Compound & Space group & System & observed & Theory & Remark & Result \\
\hline
Sn4SiGe5 & Imm2 & - & - & SevenNet-l3i5 (machine-learned potential) & - & bulk modulus B$_{0}$ 58 GPa \\
TaAs & I4$_{1}$md & +1.5% uniaxial strain along [001] & unstrained TaAs (non-centrosymmetric body-centred tetragonal, I41md): highest zone-centre phonon 260.9 cm⁻¹ (single crystal, 300 K, polarized Raman scattering) & AM05 & without LO-TO splitting & highest-frequency Γ mode without LO–TO splitting 259 1/cm \\